Computed values

In3Ga3AlSb7 (R3m) was studied in CHGNet 0.3.0 (machine-learned potential), where its volume equals 32.6 Å³ per atom. ErGdFe₄ (P3̄m1) was studied in PBE+U, where its volume equals 16.2 Å³ per atom. SnHf₃C₂Ge₂ (Pmm2) was studied in GGA-PBEsol, where its volume equals 20.5 Å³ per atom. Mn₃Co₄ (R3̄m) (-3% biaxial strain in the (0001) plane) was studied in MEAM (force field), where its volume equals 11.1 Å³ per atom. ordered RuGe₀.₅Si₀.₅ (P2₁/m) was studied in GGA-PBEsol, where its volume equals 13.9 Å³ per atom. Ga2SiTe (P3m1) (+1% biaxial strain in the (0001) plane) was studied in PET-OMat-S+D3(BJ) (machine-learned potential), where its volume equals 26.0 Å³ per atom. θ-aluminium oxide (C2/m) was studied in PET-OMAD-S (machine-learned potential), where its volume equals 9.4 Å³ per atom. In experiments on it, the volume is 9.37 Å³/atom (diffraction). Within MACE-MPA-0 (machine-learned potential), HfSi₂O₆ (C222) is found to have a volume of 17.1 Å³ per atom. Within optB88-vdW, HfTe₂ (hafnium(IV) telluride) (P3̄m1) is found to have a volume of 31.7 Å³ per atom. Within GGA-PBEsol, zinc-blende Si₀.₅Ge₀.₅ (+1% biaxial strain in the (001) plane) is found to have a volume of 21.5 Å³ per atom. Within MACE-MPA-0 (machine-learned potential), NbP (niobium monophosphide) (I4₁md) is found to have a volume of 15.5 Å³ per atom. AlW (P3m1) was studied in PET-OMAD-S (machine-learned potential), where its volume equals 15.5 Å³ per atom.